Simulation summary

Within PBEsol+SOC, an atomically thin sheet of MgZnBi is found to have a calculated energy separation between the highest filled and lowest empty states of 0.000 eV.
Within HSE06, a (100)-oriented surface of BaAg2BiAs (P4/nmm, No. 129) (9.4 Å film) (remark: doubtful: it includes the strain energy of another functional's geometry) is found to have a γ_surf of 0.56 J/m^2.
CuHf2Bi3 (P-4m2) was studied in HSE06, where its density of states within about 0.4 eV of the Fermi energy equals 0.411 states/eV per atom.
Within r2SCAN, a (100)-oriented surface of CaLa2Ru (C2/m, No. 12) (18.8 Å film) is found to have a γ_surf of 0.44 J/m^2.
Within LDA, a (010)-oriented surface of Au3Sb2 (Ibam, No. 72) (5.7 Å film) is found to have a workfunction of 4.78 eV.
WSi3O8 (C222) was studied in r2SCAN, where its density of states within about 0.4 eV of the Fermi energy equals 0.456 states/eV per atom.
Within HSE06, the (100) surface of Zn3STe2 (Imm2) (12.4 Å film) is found to have a γ_surf of 0.27 J/m^2.
Within optPBE-vdW, a (001)-oriented surface of Ta5Ru6Pt (Immm, No. 71) (12.7 Å film) is found to have a workfunction of 4.84 eV.
Sc6Pd5In (C2/m, No. 12) was studied in TM, where its density of states within about 0.4 eV of the Fermi energy equals 0.721 states/eV per atom.
Within HSE06, a (110)-oriented surface of SrPtAs (I41md, No. 109) (13.6 Å film) is found to have a density of states within about 0.2 eV of the Fermi energy of 0.388 states/eV per atom.
MgGeSbAs (I212121, No. 24) was studied in MS2, where its average volume per atom equals 27.7 Å^3/atom.
Within rMS-RPBEl, ScZn2 (P-62m, No. 189) is found to have a density of states within about 0.4 eV of the Fermi energy of 0.509 states/eV per atom.
Ca3Pt3Ni2PdGe6 (F222, No. 22) was studied in MACE-MPA-0 (machine-learned potential), where its average volume per atom equals 18.4 Å^3/atom.
Within r²SCAN+rVV10, Zr2Ni2GeSb (I-42d, No. 122) is found to have an average volume per atom of 17.7 Å^3/atom.
Within rMS-RPBEl, a (11-20)-oriented surface of Ti3AsSe3 (P63/m, No. 176) (9.8 Å film) is found to have a workfunction of 4.15 eV.
Within Stillinger-Weber (force field), HgCd3S4 (Amm2, No. 38) is found to have a bulk modulus B0 of 63 GPa.
Within r²SCAN+SOC, the (100) surface of NbW4Mo (C2/m) (15.5 Å film) is found to have a density of states within about 0.2 eV of the Fermi energy of 0.531 states/eV per atom.
Within M06-SX, a P_O center in fluorite AmO2 (1 in 16) is found to have a total spin moment per cell of 39 μ_B and a maximum atom-resolved spin moment of 5.367 μ_B.
The (11-20) surface of BaAgZn2 (R3m) (9.0 Å film) was studied in HSE06, where its workfunction equals 2.95 eV.
In the lab, undoped Pb0.8Sn0.2S (alloy, Pnma) shows a band gap of 1.22 eV (295 K, diffuse reflectance). Within HISS, a S_i[0] center in Pb4SnS5 (C2/m, No. 12) (30-atom cell) is found to have a calculated largest energy gap near the Fermi level of 1.129 eV and a calculated energy separation between the highest filled and lowest empty states of 1.129 eV.
Within rMS-RPBEl, a V_Ni[0] center (next to 9 Ni and 1 P) in LaNi8P2 (C2/m, No. 12) (33-atom cell) is found to have a density of states within about 0.4 eV of the Fermi energy of 0.746 states/eV per atom.
Within PBEsol, a (001)-oriented surface of PtS2 (Fd-3m, No. 227) (5.0 Å film) is found to have a γ_surf of 0.81 J/m^2.
Within r2SCAN, a (100)-oriented surface of Rb2NiH4 (I4/mmm, No. 139) (14.6 Å film) is found to have an ionization energy of 3.22 eV.
An Al_Yb[0] center (20-fold site) in YbCuAl2 (C2/m, No. 12) (36-atom cell) was studied in HSE06, where its density of states within about 0.4 eV of the Fermi energy equals 0.343 states/eV per atom.